Within WC, rhombohedral VTiO3 (R-3, rhombohedral) ((11-20) in-plane biaxial strain of +2%, no out-of-plane cell relaxation) is found to have a theoretical smallest direct gap of 0.501 eV.

Al2O3 (R-3) was studied in rigid-ion Morse (force field), where its volume equals 8.6 Å³ per atom. Measurements on Al2O3 (R-3c) find a volume of 8.50 Å³/atom (diffraction).

orthorhombic TaTiSiGe (Pmm2, orthorhombic) was studied in r2SCAN, where its formation energy equals -0.33 eV per atom.

tetragonal Zr2N2O (I4/mmm, tetragonal) was studied in PBE (remark: doubtful), where its electron effective mass equals 0.34 electron masses.

spinel Co2NiS4 was studied in PBEsol, where its lattice constant a equals 9.197 Å, its density equals 5.205 g/cm³ and its mean distance to the nearest neighbour equals 2.160 Å. Experiment gives it a = 9.392 Å (powder).

eta-Zn2Mg was studied in PBE (remark: doubtful), where its density of states within about 0.4 eV of the Fermi level equals 0.279 states/eV per atom.

Within LDA, WHfS2Se2 (P3m1) is found to have a density of states within about 0.2 eV of the Fermi level of 0.170 states/eV per atom.

cubic AuRb (Pm-3m, cubic) was studied in PBE, where its static dielectric constant equals 9.9.

cubic Pd3Mg3As4 (P-43m, cubic) was studied in PBE, where its formation energy equals -0.27 eV per atom.

Within LDA, wurtzite BeTe (P63mc, hexagonal) is found to have a static dielectric constant of 8.3.

rhombohedral Cr3VSi4 (R3, rhombohedral) was studied in LDA, where its density of states within about 0.2 eV of the Fermi level equals 0.884 states/eV per atom.

monoclinic V2K4O5 (C2/c, monoclinic) was studied in r2SCAN, where its magnetic moment equals 0.00 μB per atom.

Within LDA, Ag3Cu2NiSn2 (R3m) (at 8 GPa) is found to have a density of states within about 0.2 eV of the Fermi level of 0.337 states/eV per atom.

Within HSE06, monoclinic TiZr2HfO8 (Pm, monoclinic) is found to have a theoretical smallest direct gap of 3.978 eV.

Pb2ZrTiO6 (P4mm) was studied in HSE06, where its theoretical band gap equals 3.50 eV.

Within optB88-vdW, monoclinic Y2GeSnO7 (Cm, monoclinic) ((010) plane strained biaxially by -0.75%) is found to have an electron effective mass of 0.46 electron masses.

Within PET-OMat-S (machine-learned potential), monoclinic Al2B3N5 (Cm, monoclinic) ((001) plane strained biaxially by -3%) is found to have an energy relative to the unstrained cell of 27.03 meV/atom and a mean in-plane stress, positive in tension of -17.26 GPa.

HfO2 (Pca21) was studied in LAK, where its electron effective mass equals 2.07 electron masses.

Within GFN1-xTB (tight binding), wurtzite AlP (+1% [1-100] uniaxial strain) is found to have an energy relative to the unstrained cell of 0.674 meV/atom and a uniaxial stress, positive in tension of 1.003 GPa.

Within rSCAN, tetragonal Ga2Zn2Ca (P4/nmm, tetragonal) (in the BaZn2Ga2 lattice) is found to have a density of states within about 0.2 eV of the Fermi level of 0.372 states/eV per atom.

rhombohedral TlGeI3 (R3m, rhombohedral) (in the CsGeI3 lattice) was studied in r2SCAN, where its mean distance to the nearest neighbour equals 2.905 Å and its mean distance from the Tl site to its 12 nearest neighbours equals 4.266 Å.

hexagonal SnC (P63mc, hexagonal) was studied in PBE, where its density equals 6.634 g/cm³, its mean distance to the nearest neighbour equals 2.198 Å, its lattice constant a equals 3.589 Å, its lattice constant c equals 23.46 Å and its mean distance from the Sn site to its 4 nearest neighbours equals 2.199 Å.

orthorhombic FeCaOS (Cmc21, orthorhombic) ((001) plane strained biaxially by -1.5%) was studied in MS2, where its largest spin moment on one atom equals 3.208 μB.

rhombohedral SnPbSc2O6 (R-3, rhombohedral) was studied in PBE, where its theoretical band gap equals 3.04 eV.

cadmium dolomite (CdMgC2O6) (shear strain of +1.8% between the [1-100] and [0001] directions) was studied in WC, where its theoretical band gap equals 3.72 eV.

A sheet of NbWTe4 was studied in WC, where its density of states within about 0.2 eV of the Fermi level equals 0.703 states/eV per atom.

Within PET-OMAD-S (machine-learned potential), rhombohedral NbTaLi2O6 (R3, rhombohedral) ((0001) plane strained biaxially by +3.6%) is found to have a volume of 11.0 Å³ per atom.

Within r2SCAN, tetragonal MoCrPb2O8 (I-4m2, tetragonal) (remark: doubtful) is found to have a volume of 16.4 Å³ per atom.

tetragonal ZrSi4C5 (I-4, tetragonal) was studied in PBEsol, where its formation energy equals -0.11 eV per atom.

orthorhombic WTiCN (Pmm2, orthorhombic) was studied in PET-MAD-S 1.6 (machine-learned potential), where its shear modulus (Hill average) equals 221.7 GPa, its Young's modulus (Hill average) equals 526.6 GPa, its Poisson's ratio (Hill average) equals 0.188, its longitudinal speed of sound in a polycrystal equals 7.413 km/s, its transverse speed of sound in a polycrystal equals 4.597 km/s and its elastic Debye temperature equals 695.8 K.

tetragonal Zn5S4Se (I-4m2, tetragonal) was studied in PBEsol, where its formation energy equals -0.78 eV per atom.

W4Se7Te (P3m1) (+1% biaxial strain in the (0001) plane) was studied in PBE+D3(BJ), where its strain normal to the (0001) plane equals -0.387 %.